Simulation summary

| Crystal | Symmetry | measured | Method | Result |
|---|---|---|---|---|
| orthorhombic La3OsO7 | No. 63 | - | HSE06 hybrid DFT | computed direct band gap 2.46 eV |
| trigonal CsK3Na2Sb2 | No. 156 | - | HSE06 hybrid DFT | computed direct band gap 0.96 eV; computed Eg (with SOC) 0.79 eV; computed min. direct gap (incl. SOC) 0.79 eV |
| Na2Sc3Cl8 | Cm | - | HSE06 hybrid DFT | computed direct band gap 1.58 eV |
| tetragonal Rb2RuBr2Cl4 | No. 139 | - | HSE06 hybrid DFT | computed direct band gap 1.65 eV |
| NiTiO3 | P1 | - | HSE06 hybrid DFT | computed direct band gap 2.98 eV |
| CsGaS3 | P21/c | optical gap 2.78 eV (at an unstated temperature, by diffuse reflectance spectroscopy, on a powder) | HSE06 hybrid DFT | computed direct band gap 3.71 eV; computed Eg (with SOC) 3.66 eV |
| orthorhombic CeCl2F2 | No. 65 | - | HSE06 hybrid DFT | computed direct band gap 2.27 eV; computed Eg (with SOC) 2.04 eV; computed min. direct gap (incl. SOC) 2.20 eV |
| orthorhombic BaLa2VO5 | No. 71 | - | HSE06 hybrid DFT | computed direct band gap 1.07 eV |